Computed values

formula; symmetry; functional; remark; result; experimental value
In4BAs5; No. 82; r²SCAN; -; "density 5.673 g/cm³; mean distance to the nearest neighbour 2.368 Å; lattice constant a 9.184 Å; lattice constant c 5.863 Å; mean distance from the B site to its 4 nearest neighbours 2.122 Å"; -
SrPtAs; No. 109; r²SCAN; -; "density 8.531 g/cm³; mean distance to the nearest neighbour 2.748 Å; lattice constant a 4.320 Å; lattice constant c 14.92 Å; shortest distance from Pt to another atom 2.483 Å"; -
HfTiZr2N; No. 47; r²SCAN; -; "density 8.043 g/cm³; mean distance to the nearest neighbour 2.360 Å; mean distance from Hf to its 2 nearest neighbours 2.261 Å; mean distance from Ti to its 2 nearest neighbours 2.073 Å"; -
Ag2GeSeTe2; Cmc21; r²SCAN; -; "density 5.861 g/cm³; mean distance to the nearest neighbour 2.560 Å; lattice constant a 13.26 Å; lattice constant b 7.536 Å; lattice constant c 7.062 Å; mean distance from the Ge site to its 4 nearest neighbours 2.529 Å"; -
Hf3SnS8; P2; r²SCAN; -; "density 5.707 g/cm³; mean distance to the nearest neighbour 2.515 Å; lattice constant a 5.764 Å; lattice constant b 7.213 Å; lattice constant c 6.373 Å; β of the conventional cell 90.45 °"; -
MoRuNiAl; F-43m; r²SCAN; -; "density 8.687 g/cm³; mean distance to the nearest neighbour 2.599 Å; lattice constant a 6.001 Å; mean distance from the Mo site to its 8 nearest neighbours 2.599 Å"; -
Mg4SeTe3; No. 65; r²SCAN; -; "density 4.679 g/cm³; mean distance to the nearest neighbour 2.880 Å; lattice constant a 8.252 Å; lattice constant b 11.65 Å; lattice constant c 4.127 Å; mean distance from the Mg site to its 6 nearest neighbours 2.917 Å"; -
CoSnCl6; No. 148; GGA-PBEsol; -; "density 3.667 g/cm³; mean distance to the nearest neighbour 2.389 Å; lattice constant a 6.107 Å; lattice constant c 16.42 Å; mean distance from Cl to its 2 nearest neighbours 2.430 Å"; -
In6PAs3Sb2; No. 156; r²SCAN; -; "density 5.443 g/cm³; mean distance to the nearest neighbour 2.659 Å; lattice constant a 4.389 Å; lattice constant c 21.73 Å; mean distance from the In site to its 4 nearest neighbours 2.700 Å"; -
Hf2VRh9; P-3m1; r²SCAN; -; "density 12.73 g/cm³; mean distance to the nearest neighbour 2.686 Å; lattice constant a 5.476 Å; lattice constant c 6.698 Å; mean distance from V to its 12 nearest neighbours 2.702 Å; mean distance from Hf to its 12 nearest neighbours 2.755 Å"; -
MgIn4As4Se; No. 160; HSE; -; "density 5.074 g/cm³; mean distance to the nearest neighbour 2.621 Å; lattice constant a 4.303 Å; lattice constant c 52.78 Å; mean distance from the In site to its 4 nearest neighbours 2.640 Å"; -
SrLaAuS3; No. 63; HSE; -; "density 5.825 g/cm³; mean distance to the nearest neighbour 2.658 Å; lattice constant a 4.119 Å; lattice constant b 13.34 Å; lattice constant c 10.78 Å; mean distance from the La site to its 6 nearest neighbours 2.920 Å"; -
AlV3O6; No. 146; r²SCAN; not the ground state; "density 4.747 g/cm³; mean distance to the nearest neighbour 1.925 Å; lattice constant a 4.945 Å; lattice constant c 13.67 Å; mean distance from the Al site to its 6 nearest neighbours 1.922 Å"; -
EuCoGe3; No. 107; GGA-PBEsol; -; "density 8.098 g/cm³; mean distance to the nearest neighbour 2.436 Å; lattice constant a 4.242 Å; lattice constant c 9.771 Å; mean distance from the Co site to its 5 nearest neighbours 2.296 Å"; a = 4.319, c = 9.885 Å (BaNiSn3-type tetragonal, single crystal, x-ray diffraction)
ZrAgCu; No. 187; r²SCAN; -; "density 8.603 g/cm³; mean distance to the nearest neighbour 2.694 Å; lattice constant a 4.533 Å; lattice constant c 2.848 Å; mean distance from the Ag site to its 11 nearest neighbours 2.857 Å"; -
AlSnSe3; No. 162; r2SCAN+D3(BJ); -; "density 4.996 g/cm³; mean distance to the nearest neighbour 2.568 Å; lattice constant a 6.568 Å; lattice constant c 6.808 Å; mean distance from the Al site to its 6 nearest neighbours 2.609 Å"; -